First-principles data

Calculations on Ce₃Th₂PaN₆ in C2/m, no. 12 with r2SCAN meta-GGA yield a net magnetic moment μ of 0.00 μB/atom. Calculations on Cs₃U₃NpS₈ in R3̄m, no. 166 with r²SCAN+rVV10 yield a net magnetic moment μ of 0.80 μB/atom. With r2SCAN meta-GGA, we obtain for Na₃MnH₈ in I4̄2m, no. 121 a net magnetic moment μ of 0.00 μB/atom. Calculations on NbNi₁₄Zn in P4/mmm, no. 123 with r2SCAN meta-GGA yield a net magnetic moment μ of 0.44 μB/atom. Calculations on La₃Mn₂N₆ in I4/mmm, no. 139 with r2SCAN meta-GGA yield a net magnetic moment μ of 0.00 μB/atom. Calculations on La4CoAg2 in C2/m with r2SCAN meta-GGA yield a net magnetic moment μ of 0.14 μB/atom. Calculations on Cr₃TeI₇ in P3m1, no. 156 with r²SCAN+U+rVV10 yield a net magnetic moment μ of 0.82 μB/atom. With r2SCAN meta-GGA, we obtain for Fe3ZnN in R-3m a net magnetic moment μ of 0.00 μB/atom. Measurements on Fe3ZnN (Pm-3m) find a saturation moment per atom of 0.9576 μB (5 K, magnetometry). Calculations on FePd4Pt4 in I4/mmm with r2SCAN meta-GGA yield a net magnetic moment μ of 0.75 μB/atom. Calculations on MgFe₃Rh₄ in R3̄m, no. 166 with r2SCAN meta-GGA yield a net magnetic moment μ of 1.71 μB/atom. With r²SCAN+rVV10, we obtain for RbHg₂F₈ in C2/m, no. 12 a net magnetic moment μ of 0.09 μB/atom. With r²SCAN+U, we obtain for Cu₂Fe₃Sb(PO₄)₆ in P1, no. 1 a net magnetic moment μ of 0.14 μB/atom. With r²SCAN+rVV10, we obtain for LiTl₃U₃Se₈ in R3̄m, no. 166 a net magnetic moment μ of 0.00 μB/atom. With r²SCAN+rVV10, we obtain for Ba₅LaTe₆ in C2/m, no. 12 a net magnetic moment μ of 0.00 μB/atom. Calculations on Mn₂Pd₃Pt in Cmmm, no. 65 with r2SCAN meta-GGA yield a net magnetic moment μ of 0.00 μB/atom. With r2SCAN meta-GGA, we obtain for NiPt₉In₂ in P4/mmm, no. 123 a net magnetic moment μ of 0.00 μB/atom.